Calculated properties

* alpha-CaF$_{2}$: PBEsol shear modulus (VRH average) 42.07 GPa, Hill-averaged Young's modulus 108.8 GPa, C11 166.0 GPa, C12 48.18 GPa, C44 33.50 GPa [measured: shear modulus = 42 GPa (cubic, polycrystal, 293 K), Young's modulus = 103 GPa, C11 = 165 GPa (fluorite, single crystal, 298 K), C12 = 44.8 GPa (single crystal), C44 = 33.7 GPa (cubic, single crystal)]
* Zn$_{2}$STe [R3m], +2.25% biaxial strain in the (0001) plane: PBEsol shear modulus (VRH average) 26.66 GPa, Hill-averaged Young's modulus 68.40 GPa, C11 90.57 GPa, C12 31.63 GPa, C13 31.12 GPa
* rock salt CsF, at 1 GPa: PET-OMAD-S (machine-learned potential) shear modulus (VRH average) 11.69 GPa, Hill-averaged Young's modulus 30.92 GPa, C11 57.00 GPa, C12 15.17 GPa, C44 7.75 GPa, polycrystalline Poisson's ratio ν (Hill average) 0.323 [measured: CsF (Fm-3m) at ambient pressure: C11 = 50.8 GPa (300 K), C12 = 12.45 GPa (300 K), C44 = 7.75 GPa (300 K); CsF (NaCl structure, Fm-3m) at ambient pressure: shear modulus = 9.61 GPa (polycrystal, 298 K, Voigt-Reuss-Hill average of single-crystal constants, from single-crystal elastic constants), Young's modulus = 25.41 GPa (polycrystal, 298 K, Voigt-Reuss-Hill average of single-crystal constants, from single-crystal elastic constants), Poisson's ratio = 0.323 (polycrystal, 298 K, Voigt-Reuss-Hill average of single-crystal constants, from single-crystal elastic constants)]
* NbMo$_{3}$ [Fm$\bar{3}$m]: PET-OMAD-S (machine-learned potential) shear modulus (VRH average) 81.74 GPa, Hill-averaged Young's modulus 219.6 GPa, highest Γ-point phonon frequency of the simulation cell 233.3 cm⁻¹, ΔH$_{mix}$ from the Im$\bar{3}$m end members Mo and Nb -78.30 meV atom⁻¹, polycrystalline Poisson's ratio ν (Hill average) 0.343, longitudinal sound speed in the polycrystalline material 5.848 km/s
* Li$_{2}$RhGa [F$\bar{4}$3m]: PET-OMAD-S (machine-learned potential) shear modulus (VRH average) 37.10 GPa, Hill-averaged Young's modulus 97.77 GPa, C11 112.3 GPa, C12 77.95 GPa, C44 61.65 GPa, polycrystalline Poisson's ratio ν (Hill average) 0.318
* CdAl$_{2}$O$_{4}$ [Fd$\bar{3}$m], on the lattice of ZnAl2O4: PET-OMat-S (machine-learned potential) shear modulus (VRH average) 57.09 GPa, Hill-averaged Young's modulus 160.1 GPa, C11 314.7 GPa, C12 250.4 GPa, C44 83.88 GPa, polycrystalline Poisson's ratio ν (Hill average) 0.402
* K$_{4}$ZnAsP [R3m]: PBE shear modulus (VRH average) 8.07 GPa, Hill-averaged Young's modulus 20.78 GPa, highest Γ-point phonon frequency of the simulation cell 379.3 cm⁻¹, energy of mixing ΔE$_{mix}$ (reference states: K$_{4}$ZnP$_{2}$ and K$_{4}$ZnAs$_{2}$, both in space group R$\bar{3}$m) 0.956 meV atom⁻¹, polycrystalline Poisson's ratio ν (Hill average) 0.288, longitudinal sound speed in the polycrystalline material 3.538 km/s
* GaAlN$_{2}$ [R$\bar{3}$m], +0.8% uniaxial strain along [0001]: PBEsol shear modulus (VRH average) 175.5 GPa, Hill-averaged Young's modulus 424.1 GPa, C11 542.3 GPa, C12 120.8 GPa, C13 67.93 GPa
* rock salt CsI: PBEsol shear modulus (VRH average) 4.47 GPa, Hill-averaged Young's modulus 11.69 GPa, C11 25.01 GPa, C12 2.61 GPa, C44 2.15 GPa, highest Γ-point phonon frequency of the simulation cell 64.89 cm⁻¹ [measured: CsI (CsCl type, Pm-3m): shear modulus = 7.3 GPa; CsI (cubic, Pm-3m): Young's modulus = 18 GPa (polycrystal, 293 K)]
* tetragonal YPO$_{4}$: PET-OMAD-S (machine-learned potential) shear modulus (VRH average) 65.33 GPa, Hill-averaged Young's modulus 170.1 GPa, C11 262.3 GPa, C12 32.80 GPa, C13 94.14 GPa, C33 356.9 GPa
* In$_{4}$As$_{3}$Sb [P3m1]: PET-OMAD-S (machine-learned potential) shear modulus (VRH average) 21.70 GPa, Hill-averaged Young's modulus 56.78 GPa, C11 78.86 GPa, C12 37.72 GPa, C13 29.57 GPa, C33 92.87 GPa
* ScY$_{2}$GaN$_{4}$ [R$\bar{3}$m]: PET-OMat-S (machine-learned potential) shear modulus (VRH average) 62.31 GPa, Hill-averaged Young's modulus 166.4 GPa, C11 301.2 GPa, C12 125.2 GPa, C13 81.46 GPa, C33 334.6 GPa
* Ba$_{3}$Al$_{3}$SiGe$_{2}$H$_{3}$ [R3]: PET-OMAD-S (machine-learned potential) shear modulus (VRH average) 36.03 GPa, Hill-averaged Young's modulus 86.31 GPa, highest Γ-point phonon frequency of the simulation cell 1225 cm⁻¹, energy of mixing ΔE$_{mix}$ (reference states: BaAlGeH and BaAlSiH, both in space group P3m1) -0.049 meV atom⁻¹, polycrystalline Poisson's ratio ν (Hill average) 0.198, longitudinal sound speed in the polycrystalline material 4.614 km/s
* B2 CoAl [Pm-3m], at 12 GPa: PET-OMAD-S (machine-learned potential) shear modulus (VRH average) 138.6 GPa, Hill-averaged Young's modulus 347.2 GPa, C11 363.5 GPa, C12 169.3 GPa, C44 175.9 GPa, polycrystalline Poisson's ratio ν (Hill average) 0.253 [measured: CoAl (Pm-3m) at ambient pressure: Young's modulus = 300 GPa]
* antifluorite K$_{2}$Te: PBEsol shear modulus (VRH average) 6.99 GPa, Hill-averaged Young's modulus 18.03 GPa, C11 24.09 GPa, C12 9.41 GPa, C44 6.76 GPa, polycrystalline Poisson's ratio ν (Hill average) 0.290
* SnSi5 [I-4m2]: PET-OMAD-S (machine-learned potential) shear modulus (VRH average) 37.82 GPa, Hill-averaged Young's modulus 97.39 GPa, C11 136.4 GPa, C12 38.08 GPa, C13 57.01 GPa, C33 111.2 GPa
* L12 Pd$_{3}$Sn [Pm$\bar{3}$m], on the lattice of Pd3Pb: PBEsol shear modulus (VRH average) 54.80 GPa, Hill-averaged Young's modulus 145.1 GPa, C11 194.3 GPa, C12 108.8 GPa, C44 64.68 GPa, polycrystalline Poisson's ratio ν (Hill average) 0.324
* MgHg2Te3 [P3m1]: LDA shear modulus (VRH average) 13.45 GPa, Hill-averaged Young's modulus 36.62 GPa, C11 67.66 GPa, C12 36.48 GPa, C13 30.01 GPa, C33 67.22 GPa
* Ga$_{2}$SbP [P$\bar{4}$m2]: PET-OMAD-S (machine-learned potential) shear modulus (VRH average) 34.06 GPa, Hill-averaged Young's modulus 86.15 GPa, highest Γ-point phonon frequency of the simulation cell 320.1 cm⁻¹, energy of mixing ΔE$_{mix}$ (reference states: GaSb and GaP, both in space group F$\bar{4}$3m) 59.75 meV atom⁻¹, polycrystalline Poisson's ratio ν (Hill average) 0.265, longitudinal sound speed in the polycrystalline material 4.589 km/s
* layered lithium cobalt dioxide [No. 166]: PET-OMAD-S (machine-learned potential) shear modulus (VRH average) 89.36 GPa, Hill-averaged Young's modulus 225.0 GPa, C11 379.8 GPa, C12 105.5 GPa, C13 59.87 GPa, C33 238.1 GPa [measured: shear modulus = 80 GPa (pulse-echo ultrasound), Young's modulus = 198 GPa (pulse-echo ultrasound)]
* Cd3HgTe4 [P-43m]: PET-OMAD-S (machine-learned potential) shear modulus (VRH average) 12.49 GPa, Hill-averaged Young's modulus 33.94 GPa, highest Γ-point phonon frequency of the simulation cell 147.5 cm⁻¹, energy of mixing ΔE$_{mix}$ (reference states: CdTe and HgTe, both in space group F$\bar{4}$3m) 2.424 meV atom⁻¹, polycrystalline Poisson's ratio ν (Hill average) 0.359, longitudinal sound speed in the polycrystalline material 2.994 km/s
* Cu2AlGaSe4 [I-4]: PET-OMAD-S (machine-learned potential) shear modulus (VRH average) 26.91 GPa, Hill-averaged Young's modulus 71.38 GPa, highest Γ-point phonon frequency of the simulation cell 340.1 cm⁻¹, energy of mixing ΔE$_{mix}$ (reference states: CuGaSe$_{2}$ and CuAlSe$_{2}$, both in space group I$\bar{4}$2d) 1.295 meV atom⁻¹, polycrystalline Poisson's ratio ν (Hill average) 0.327, longitudinal sound speed in the polycrystalline material 4.465 km/s
* CrW$_{3}$ [Fm$\bar{3}$m]: PET-OMAD-S (machine-learned potential) shear modulus (VRH average) 106.0 GPa, Hill-averaged Young's modulus 282.4 GPa, highest Γ-point phonon frequency of the simulation cell 229.6 cm⁻¹, ΔH$_{mix}$ from the Im$\bar{3}$m end members Cr and W 74.02 meV atom⁻¹, polycrystalline Poisson's ratio ν (Hill average) 0.332, longitudinal sound speed in the polycrystalline material 4.974 km/s
* wurtzite InAs: PET-OMAD-S (machine-learned potential) shear modulus (VRH average) 24.31 GPa, Hill-averaged Young's modulus 63.15 GPa, C11 86.50 GPa, C12 39.99 GPa, C13 29.89 GPa, C33 98.68 GPa [measured: InAs (F-43m): shear modulus = 28 GPa, Young's modulus = 74 GPa]
* SiO$_{2}$ [Cc], at 3 GPa: PBEsol shear modulus (VRH average) 14.03 GPa, Hill-averaged Young's modulus 36.88 GPa, polycrystalline Poisson's ratio ν (Hill average) 0.314, longitudinal sound speed in the polycrystalline material 4.590 km/s, transverse elastic wave velocity in the polycrystal 2.389 km/s [measured: SiO2 (amorphous) at ambient pressure: Poisson's ratio = 0.17 (glass); SiO2 (amorphous, fused quartz) at ambient pressure: transverse speed of sound = 3765 m/s (293 K); SiO2 (amorphous, vitreous silica) at ambient pressure: shear modulus = 31.3 GPa; SiO2 (amorphous, vitreous) at ambient pressure: Young's modulus = 73 GPa (298 K); SiO2 (quartz, P3121) at ambient pressure: longitudinal speed of sound = 5900 m/s]
* Al [Fm-3m]: MEAM (force field) shear modulus (VRH average) 29.37 GPa, Hill-averaged Young's modulus 78.46 GPa, C11 114.6 GPa, C12 62.05 GPa, C44 31.65 GPa, polycrystalline Poisson's ratio ν (Hill average) 0.336 [measured: shear modulus = 25.5 GPa (293 K, 99.99% purity), Young's modulus = 68.9 GPa (fcc, 298 K), C11 = 107 GPa (single crystal, 300 K), C12 = 60.41 GPa (single crystal, 300 K), C44 = 28 GPa (single crystal, 300 K), Poisson's ratio = 0.34]
* WVC$_{2}$ [P$\bar{4}$m2]: MACE-MPA-0 (machine-learned potential) shear modulus (VRH average) 27.86 GPa, Hill-averaged Young's modulus 79.63 GPa, C11 246.4 GPa, C12 164.2 GPa, C13 161.4 GPa, C33 222.6 GPa
* WTiC$_{2}$ [Pmm2]: PET-MAD-S 1.6 (machine-learned potential) shear modulus (VRH average) 171.6 GPa, Hill-averaged Young's modulus 426.1 GPa, polycrystalline Poisson's ratio ν (Hill average) 0.241, longitudinal sound speed in the polycrystalline material 7.068 km/s, transverse elastic wave velocity in the polycrystal 4.128 km/s, θ$_{D}$ from the mean sound velocity 621.6 K
* pyrite-type NiP$_{2}$: PET-OMAD-S (machine-learned potential) shear modulus (VRH average) 83.82 GPa, Hill-averaged Young's modulus 215.1 GPa, C11 315.7 GPa, C12 90.07 GPa, C44 68.61 GPa, polycrystalline Poisson's ratio ν (Hill average) 0.283
* Al$_{3}$NP$_{2}$ [P3m1]: PBEsol shear modulus (VRH average) 47.44 GPa, Hill-averaged Young's modulus 123.3 GPa, C11 161.9 GPa, C12 67.89 GPa, C13 59.40 GPa, C33 232.7 GPa
* Si$_{2}$CSn [Fmm2]: PBEsol shear modulus (VRH average) 52.24 GPa, Hill-averaged Young's modulus 133.4 GPa, polycrystalline Poisson's ratio ν (Hill average) 0.277, longitudinal sound speed in the polycrystalline material 6.359 km/s, transverse elastic wave velocity in the polycrystal 3.534 km/s, θ$_{D}$ from the mean sound velocity 442.7 K
* HfZrTi$_{2}$N$_{4}$ [I$\bar{4}$m2]: PET-MAD-S 1.6 (machine-learned potential) shear modulus (VRH average) 140.8 GPa, Hill-averaged Young's modulus 351.9 GPa, C11 525.0 GPa, C12 89.93 GPa, C13 90.31 GPa, C33 521.7 GPa